Computed values

## rocksalt SnS (Fm-3m)
PBE results
VRH shear modulus G: 32.19 GPa
Hill-averaged Young's modulus: 80.50 GPa
elastic tensor component C11: 130.8 GPa
elastic tensor component C12: 15.30 GPa
elastic tensor component C44: 21.30 GPa
Poisson's ratio (Hill): 0.251
measured: SnS (Pnma): shear modulus 23.1 GPa (at room temperature, from the speeds of sound, on a sintered polycrystal), Young's modulus 39.6 GPa (ultrasonic pulse echo), Poisson's ratio 0.251 (polycrystal, 97% dense, ultrasonic longitudinal and transverse speeds)

## Al1 B12 C2 (R-3m)
PET-OMAD-S (machine-learned potential) results
VRH shear modulus G: 176.0 GPa
Hill-averaged Young's modulus: 404.9 GPa
elastic tensor component C11: 478.3 GPa
elastic tensor component C12: 113.4 GPa
elastic tensor component C13: 6.36 GPa
elastic tensor component C33: 529.3 GPa

## LuCoMnO4 (R3m)
PET-OMat-S (machine-learned potential) results
VRH shear modulus G: 56.44 GPa
Hill-averaged Young's modulus: 150.4 GPa
elastic tensor component C11: 225.3 GPa
elastic tensor component C12: 127.2 GPa
elastic tensor component C13: 106.6 GPa
elastic tensor component C33: 218.6 GPa

## InN (P63/mmc)
PET-OMAD-S (machine-learned potential) results
VRH shear modulus G: 42.82 GPa
Hill-averaged Young's modulus: 118.0 GPa
E − E_WZ: 332.9 meV per atom
Poisson's ratio (Hill): 0.379

## Cu1 Ni1 Ru1 (I4mm)
MACE-MPA-0 (machine-learned potential) results
VRH shear modulus G: 81.81 GPa
Hill-averaged Young's modulus: 215.0 GPa
elastic tensor component C11: 291.6 GPa
elastic tensor component C12: 131.7 GPa
elastic tensor component C13: 158.9 GPa
elastic tensor component C33: 254.9 GPa

## B1 Sc3 Sn1 (Pm-3m)
PBE results
VRH shear modulus G: 69.05 GPa
Hill-averaged Young's modulus: 162.4 GPa
elastic tensor component C11: 194.8 GPa
elastic tensor component C12: 27.78 GPa
elastic tensor component C44: 60.80 GPa
Poisson's ratio (Hill): 0.176

## Ag1 Al1 Cu1 (C2/m)
EAM (force field) results
remark: doubtful: it relaxed to a cell whose proportions differ from the given one's by over 8%
VRH shear modulus G: 38.70 GPa
Hill-averaged Young's modulus: 105.2 GPa
Poisson's ratio (Hill): 0.359
polycrystalline longitudinal sound velocity: 4.967 km s⁻¹
aggregate shear-wave velocity V_S: 2.328 km s⁻¹
θ_D from elastic constants: 313.8 K

## Co3 Fe1 (Pm-3m)
PET-OMat-S (machine-learned potential) results
VRH shear modulus G: 76.10 GPa
Hill-averaged Young's modulus: 200.5 GPa
elastic tensor component C11: 234.8 GPa
elastic tensor component C12: 156.7 GPa
elastic tensor component C44: 118.7 GPa
Poisson's ratio (Hill): 0.317